First-principles data

[HSE06] NiS [Fm-3m]: computed least direct gap = 2.62 eV
[r2SCAN+U] YCrNbO6 [Pna21]: computed least direct gap = 0.88 eV
[r2SCAN+rVV10] RuNF2 [P-1]: computed least direct gap = 0.99 eV
[r2SCAN+U] anatase TiO2 [I41/amd]: computed least direct gap = 3.04 eV [lab value: smallest direct gap = 3.98 eV (anatase, experiment quoted from earlier work)]
[r2SCAN+rVV10] FeScSe3 [P21/m]: computed least direct gap = 0.74 eV
[HSE06] BaSrYNbO6 [F-43m]: computed least direct gap = 4.51 eV
[r2SCAN+rVV10] TlBiTe2 [R-3m]: computed least direct gap = 0.55 eV
[HSE06+D3] Cr2Sn2S5 [Pnma]: computed least direct gap = 1.77 eV, density = 4.55 g/cm³
[r²SCAN] Y2Mg4C3Se [P-3m1]: computed least direct gap = 1.62 eV
[r²SCAN] LaSc3InN5 [Cm]: computed least direct gap = 1.62 eV
[r2SCANh] NbO2 [P-1]: computed least direct gap = 1.05 eV, density = 5.00 g/cm³ [lab value: NbO2 (I41/a): density = 5.9 g/cm³ (X-ray)]
[r2SCAN+U] CuFeInO4 [P2/m]: computed least direct gap = 1.90 eV